DFT results

rhombohedral Ge₃Ga₂Te₆ (R3m), (0001)-plane biaxial strain: +1%
functional: DFT (LDA)
density of states within about 0.4 eV of the Fermi energy: 0.327 states/eV per atom

marcasite-type RuAs₂, +3% (001) biaxial strain, out-of-plane dimension fixed
functional: DFT-r2SCAN
remark: without LO-TO splitting
highest phonon wavenumber at q = 0 (without LO–TO splitting): 272 cm⁻¹

tetragonal KNaTa₂O₆ (P4/mmm)
functional: SevenNet-l3i5 (machine-learned potential)
softest optical mode frequency at q = 0 (negative if unstable): -48.59 cm⁻¹

tetragonal FeNiCdPb (P4mm)
functional: DFT-PBEsol
E_form: 0.38 eV/atom

tetragonal SrZn₂As₂ (P4/nmm)
functional: DFT-PBE
average volume per atom: 22.0 Å^3/atom

zinc-blende InP (F-43m), +1.2% biaxial strain in the (001) plane
functional: Vashishta (force field)
average volume per atom: 25.5 Å^3/atom
lab value: unstrained InP (F-43m): volume 25.41 Å³/atom (diffraction)

monoclinic TaPt₃S₂Se₆ (Pm)
functional: PBE+D3(BJ)
average volume per atom: 20.3 Å^3/atom

monoclinic YScAl₂N₄ (C2/m)
functional: DFT-r2SCAN
computed lowest direct bandgap: 2.112 eV

orthorhombic CoNiCu₂ (Pmm2), +1% [100] uniaxial strain
functional: DFT-PBE
d_max from Cu to its first coordination shell: 2.645 Å

AlB5N6 (P-62m)
functional: DFT-HSE06
computed bandgap: 4.72 eV

trigonal SnSi₅ (P3m1)
functional: GFN1-xTB (tight binding)
bulk elastic modulus: 76 GPa

orthorhombic perovskite RbNbO₃
functional: DFT-PBE
E_form: -2.47 eV/atom

orthorhombic HfNb₇C₂N₆ (Pmm2), (100)-plane biaxial strain: -1.2%
functional: DFT-r2SCAN
average volume per atom: 10.8 Å^3/atom

rhombohedral PbHfH₆ (R3̄m)
functional: DFT-PBE
E_form: 0.12 eV/atom

K2ClBr (R-3m), +1.5% uniaxial strain along [11-20]
functional: DFT-PBE
average volume per atom: 34.8 Å^3/atom

Sc3GaAl4N8 (R-3m)
functional: DFT-PBE
E_form: -1.26 eV/atom